DFT results

With DFT-r2SCAN, we obtain for Cd<sub>2</sub>P<sub>2</sub>O<sub>7</sub> [P4<sub>1</sub>2<sub>1</sub>2] a calculated energy gap of 3.76 eV. Calculations on Cs<sub>3</sub>Mg(PH<sub>2</sub>)<sub>2</sub>(PO<sub>4</sub>) [P2<sub>1</sub>] with DFT-r2SCAN yield a calculated energy gap of 2.43 eV. Calculations on Sr8Mn8O21 [P2/m] with r2SCANh yield a calculated energy gap of 1.94 eV. Calculations on BaPbOI<sub>2</sub> [C2/m] with DFT-HSE06 yield a calculated energy gap of 3.47 eV. Calculations on Li<sub>2</sub>BaSiSe<sub>4</sub> [I-42m] with an optimally tuned hybrid with spin-orbit coupling yield a calculated energy gap of 3.61 eV. Measurements on it find a band gap of 2.47 eV (tetragonal). With DFT-HSE06, we obtain for TlLuS2 [P63/mmc] a calculated energy gap of 1.72 eV. Calculations on LiCuO<sub>2</sub> [C2/m] with DD-r2SCANH with spin-orbit coupling yield a calculated energy gap of 2.29 eV. With GW (G₀W₀@r2SCAN), we obtain for alpha-LiAlO<sub>2</sub> [R-3m] a calculated energy gap of 10.18 eV. Calculations on Ta2Sb [P4/nmm] with r2SCAN+rVV10 yield a calculated energy gap of 0.00 eV. Calculations on alpha-ThSi<sub>2</sub> with DFT-r2SCAN yield a calculated energy gap of 0.00 eV. Measurements on it find a band gap of 0 eV (a metal, no gap). Calculations on Pb4Sc16O19F18 [C2] with HSE06+D3 yield a calculated energy gap of 3.79 eV. With G0W0 with spin-orbit coupling, we obtain for KNaMoO4 [Pnma] a calculated energy gap of 7.69 eV. With DFT-HSE06, we obtain for PbMgF<sub>6</sub> [R-3] a calculated energy gap of 5.43 eV. With DFT-r2SCAN, we obtain for La<sub>2</sub>BeTiO<sub>6</sub> [R-3] a calculated energy gap of 3.48 eV. Calculations on Th<sub>2</sub>COSe [P3m1] with r2SCAN+rVV10 yield a calculated energy gap of 1.35 eV. Calculations on Ca2PI [R-3m] with DFT-HSE06 yield a calculated energy gap of 2.41 eV. Calculations on Hg(BF4)F [C2/c] with DD-r2SCANH with spin-orbit coupling yield a calculated energy gap of 7.76 eV. Calculations on Ca<sub>4</sub>Bi<sub>2</sub>Se [Cc] with DFT-HSE06 yield a calculated energy gap of 1.19 eV. Calculations on Cs<sub>2</sub>SnF<sub>4</sub> [I4mm] with DFT-HSE06 yield a calculated energy gap of 4.29 eV. Calculations on GaAlSe<sub>2</sub> [R3m] with HSE06+D3 yield a calculated energy gap of 1.74 eV. Calculations on PON [P32] with DFT-r2SCAN yield a calculated energy gap of 6.19 eV. Calculations on Pt2In2Sn [P63/mmc] with DFT-r2SCAN yield a calculated energy gap of 0.00 eV. With r2SCAN+rVV10, we obtain for LaRh2Si2 [I4/mmm] a calculated energy gap of 0.00 eV. With DFT-r2SCAN, we obtain for Li<sub>2</sub>CaMgF<sub>6</sub> [Iba2] a calculated energy gap of 8.08 eV.